| formula | space group | system | method | remark | calculated energy gap [eV] | observed |
|---|---|---|---|---|---|---|
| Na3Ag3Sb2 | R-3m | +1% uniaxial strain along [0001] | r2SCAN0 | - | 1.63 | - |
| intermetallic Mn4Ru2AlGa5 | I4mm | - | PBEsol+DMFT | not the ground state | 0.00 | - |
| magnesium zinc sulfide (Mg3ZnS4) | R-3m | - | r²SCAN | - | 2.28 | - |
| Na2HgSnSSe3 | Cm | - | PBEsol | - | 0.59 | - |
| dicobalt carbide | Pnnm | - | HSE06 | - | 0.00 | - |
| intermetallic YZrZn2 | Amm2 | - | HISS | - | 0.00 | - |
| wurtzite MgSe | P63mc | - | rMGGAC | - | 4.22 | MgSe (zincblende, F-43m): band gap 4.0 eV |
| scandium rhodium boride (Sc2Rh6B) | Fm-3m | - | r²SCAN | - | 0.00 | - |
| monoclinic gallium telluride | - | - | HSEsol | - | 1.57 | band gap 1.8 eV (layered, 0 K) |
| Sr6S5Se | C2/m | - | HISS+SOC | - | 3.65 | - |
| potassium hafnium niobium oxide (K2HfNbO6) | Fm-3m | - | rSCAN | - | 0.00 | - |
| BaRhO6I | P312 | +2.25% shear strain between [11-20] and [0001] | HSE06 | - | 3.36 | - |
| scandium indium sulfide (ScInS2) | P63/mmc | biaxial ε∥ = -3%, (0001) plane | PBEsol+D3(BJ)-ATM | doubtful: the gap is so narrow that the bands may be crossed or inverted | 0.04 | - |
| FeB-type titanium monosilicide | - | biaxial ε∥ = -0.5%, (001) plane | BEEF-vdW | - | 0.00 | unstrained TiSi (Pnma): band gap 0 eV (metallic, no gap) |
| Zn3CdO2S2 | C2 | - | GW (G₀W₀@HSE06) | - | 2.60 | - |
| boron nitride | F-43m | biaxial ε∥ = +0.5%, (111) plane | DD-RSH-CAM | - | 6.64 | unstrained BN (zincblende, F-43m): band gap 6.4 eV (300 K) |
| Cu2SiS3 | Cmc21 | biaxial ε∥ = -3%, (001) plane | TASK | - | 1.76 | unstrained Cu2SiS3 (Cc): band gap 2.56 eV (powder) |
| hcp Fe | P63/mmc | +0.75% biaxial strain in the (11-20) plane | r2SCAN-L | - | 0.00 | unstrained Fe (phase not stated): band gap 0 eV (a metal, no gap) |
| Cs2Nb2TeSSe4 | P1 | - | HSE06 | doubtful | 0.76 | - |
| MoFe3Si2 | P4/mmm | +1.6% uniaxial strain along [001] | PBEsol | - | 0.00 | - |
| Cu2ZnY2Se5 | Cm | - | r²SCAN | - | 1.42 | - |
| SnN3Cl | P21/m | - | HSE06 | - | 3.01 | - |
| CdHgZn2Se3Te | P1 | - | PBEsol | - | 0.32 | - |
| MgZnSSe | P-4m2 | +3% biaxial strain in the (001) plane | r2SCAN0 | - | 4.05 | - |